| Formula | Space group | Case | Functional | Remark | Volume [Å³ per atom] | experimental value |
|---|---|---|---|---|---|---|
| ErIrSi3 | I4mm | - | PET-OMat-S (machine-learned potential) | - | 17 | - |
| Mg2Zn5O7 | Imm2, no. 44 | 29% unlike-species pairs, Imm2 ordering | DFT-PBEsol | - | 12 | - |
| CsLaSTe | R3m, no. 160 | biaxial ε∥ = -1.2%, (0001) plane | DFT (r2SCAN) | - | 37 | - |
| In3GaAs4 | Amm2 | - | DFT-PBEsol | - | 28 | - |
| InHF2 | P63/mmc, no. 194 | - | DFT-PBEsol | - | 19 | - |
| Ti3Pt12Cu | P4/mmm, no. 123 | - | DFT-PBEsol | - | 15 | - |
| MnNi2P | P4/mmm, no. 123 | - | DFT-PBEsol | doubtful: it relaxed to a cell whose proportions differ from the given one's by over 8% | 11 | - |
| CuAg5As2S8 | C2, no. 5 | at p = 2 GPa | hybrid DFT (HSE06) | - | 21 | - |
| Mo4Al2CN | P-31m, no. 162 | - | PET-OMat-S (machine-learned potential) | - | 13 | - |
| YLu2Sc3Pd6 | Immm, no. 71 | - | hybrid DFT (HSE06) | - | 19 | - |
| Zr4CrN5 | R-3m, no. 166 | uniaxially strained by +3.6% along [0001] | PET-OMat-S (machine-learned potential) | - | 12 | - |
| B2 TiAu | Pm-3m, no. 221 | at p = 5 GPa | EAM (force field) | - | 17 | TiAu (Pm-3m) at ambient pressure: volume 17.23 Å³/atom (diffraction) |